{"formula": "InAl2As2Sb", "sg": "P3m1", "case": "S substituting for As (site 3 of 4), 1 in 12", "xc": "PBEsol", "substitution energy E_sub [eV]": 0.08}
{"formula": "M'-gadolinium orthotantalate", "xc": "PBEsol", "magnetization M [μ_B/atom]": 1.17, "experiment": "GdTaO4 (C2/c): saturation moment per atom = 1.147 μB (powder, saturating magnetisation at 2 K and 9 T)"}
{"formula": "trigonal cadmium mercury zinc sulfide (CdHg4Zn3S8)", "sg": "P3m1", "case": "neutral Hg vacancy defect (VHg) (site 3 of 4), 48-atom supercell", "xc": "TPSSh", "remark": "doubtful: the moment doesn't fit the electron count, so bands are partly filled on this k-mesh", "calculated maximum bandgap in the neighbourhood of the Fermi energy [eV]": 0.354, "calculated E_LUMO − E_HOMO [eV]": 0.000, "net spin magnetization integrated over the cell [Bohr magnetons]": 0.984, "largest atomic spin magnetic moment [Bohr magnetons]": 0.175}
{"formula": "orthorhombic RbO4Br", "sg": "Pnma", "case": "neutral Br vacancy defect (VBr), 48-atom supercell", "xc": "HSE06", "max. displacement of host atoms [Å]": 2.164}
{"formula": "In2Al4P5Sb", "sg": "P3m1", "case": "neutral In interstitial, 36-atom cell", "xc": "SCAN+rVV10", "remark": "doubtful", "net spin magnetization integrated over the cell [Bohr magnetons]": 0.333, "largest atomic spin magnetic moment [Bohr magnetons]": 0.014}
{"formula": "trigonal chromium indium chloride (Cr2InCl6)", "sg": "P-31m", "case": "(11-20)-oriented surface, d_slab = 9.3 Å", "xc": "PBEsol+DMFT", "long-time d-shell moment in the paramagnet (maximum over sites) [Bohr magnetons]": 3.825, "max. instantaneous d moment [Bohr magnetons]": 3.908}
{"formula": "Fe2PdB2", "sg": "P4/mbm", "xc": "HSE06", "V/N [A^3/atom]": 10.0}
{"formula": "tetragonal ordered Ba0.5Ca0.5Au(110)", "sg": "P4/mmm", "case": "d_slab = 5.3 Å", "xc": "MACE-MPA-0 (machine-learned potential)", "specific surface energy [J m-2]": 0.38}
{"formula": "orthorhombic Al7P6As", "sg": "Imm2", "case": "Mg-on-Al substitution (MgAl) (site 1 of 4), substituted fraction x = 1/14", "xc": "r2SCAN+D3(BJ)-ATM", "substitution energy E_sub [eV]": 1.36}
{"formula": "Cu3AgAl3", "sg": "P1", "xc": "EAM (force field)", "aggregate shear-wave velocity VS [km/s]": 2.374, "ΘD (elastic) [K]": 323.2}
{"formula": "tetragonal copper chromium selenide (Cu2CrSe4)", "sg": "I-42m", "case": "ultrathin sheet, 3-layer stack", "xc": "r2SCAN+rVV10", "average nearest-neighbor distance ⟨dNN⟩ [Å]": 2.289, "vertical distance between the top and bottom atoms [Å]": 13.37, "average interlayer spacing [Å]": 5.293}
{"formula": "magnesium yttrium arsenide (Mg2YAs2)", "case": "thin (11-20)-oriented layer, approximately 11 Å thick, indexed in the ordered unit cell, with Cd on the outermost Mg sites", "xc": "r2SCAN", "vacuum work function [eV]": 4.10}
{"formula": "Na2TlNbO4", "sg": "I-42m", "case": "(100) surface, 8.8 Å film", "xc": "HSE06", "conduction band minimum below the vacuum level [eV]": 3.26}
{"formula": "tetragonal intermetallic FePdNi(100)", "sg": "I4mm", "case": "d_slab = 5.2 Å", "xc": "r2SCAN", "remark": "doubtful: it includes the strain energy of another functional's geometry", "specific surface energy [J m-2]": 2.01}
{"formula": "monoclinic CsSnF2Br", "sg": "Cm", "case": "neutral F vacancy defect (VF), 35-atom supercell, referenced to the pure elements", "xc": "r2SCAN", "remark": "doubtful: it includes the strain energy of another functional's geometry", "formation energy E_f [eV]": 4.91}
{"formula": "tetragonal silver aluminum selenide (AgAl5Se8)", "sg": "P-42m", "xc": "r2SCAN", "bulk elastic modulus [GPa]": 39}